Measurements on bulk SnPb4Se4Te (alloy, Fm-3m) find a band gap of 0.14 eV (300 K, handbook value). Within DFT-PBE, a (11-20) slab of SnPb4Se4Te (R3m, No. 160) (4.3 Å film) is found to have a calculated electronic band gap of 1.29 eV.